Computed values

With PBEsol+DMFT, we obtain for W6PtRh in P4/mmm a largest lasting moment of a d shell in the paramagnet of 0.057 μB, a largest instantaneous moment of a d shell of 1.271 μB and a mass enhancement of the quasiparticles of 1.015. With PBEsol+SOC, we obtain for NiPbF6 in R-3 a magnetic moment of 0.25 μB per atom. With mBJ, we obtain for Sc2TaVO8 in Amm2 (remark: doubtful) an electron effective mass of 2.44 electron masses. With DFT (PBEsol), we obtain for GaSc2N3 in Cmcm (Cmcm ordering, 44% unlike pairs) a volume of 12.4 Å³ per atom. With AM05, we obtain for Cu3Ga in Fm-3m a formation energy of -0.11 eV per atom. Calculations on Mg4Zn3CdSe8 in C2 with DFT-LDA yield an electron effective mass of 0.14 electron masses. With hybrid DFT (HSE06), we obtain for NbP2 in C2/m ((001) in-plane biaxial strain of +3%) a volume of 16.2 Å³ per atom. Calculations on CdGeI4 in C2/m (at 8 GPa) with r2SCAN+rVV10 yield a longest distance from I to its first shell of neighbours of 2.906 Å and a change in volume of -19.53 %. With DFT (r2SCAN), we obtain for ZnO in R3m ((10-10) in-plane biaxial strain of -1%) a computed smallest direct gap of 1.160 eV. As measured, unstrained ZnO (P63mc) has a band gap of 3.37 eV (powder, 10 K, photoluminescence). With HSE06+D3, we obtain for C3H8ClNO4 in P21/c (at 1 GPa) a lattice constant a of 7.968 Å, a lattice constant b of 7.820 Å, a lattice constant c of 9.529 Å, a density of 1.790 g/cm³, a mean distance to the nearest neighbour of 1.169 Å and a shortest distance from N to its first shell of neighbours of 1.023 Å. When C3H8ClNO4 (P21/c) is measured, a = 8.1, b = 8.269, c = 9.997 Å (single crystal, 293 K, single-crystal X-ray diffraction, on the paper's own axes). With DFT (PBEsol), we obtain for LaRhP in P63/mmc a density of states within about 0.2 eV of the Fermi level of 0.897 states/eV per atom, a shear modulus (Hill average) of 40.79 GPa, a Young's modulus (Hill average) of 110.5 GPa, an elastic constant C11 of 212.4 GPa, an elastic constant C12 of 136.9 GPa and an elastic constant C13 of 79.79 GPa. Calculations on V3Se4Te2 in P3m1 with r2SCAN+D3(BJ) yield a magnetic moment of 0.34 μB per atom.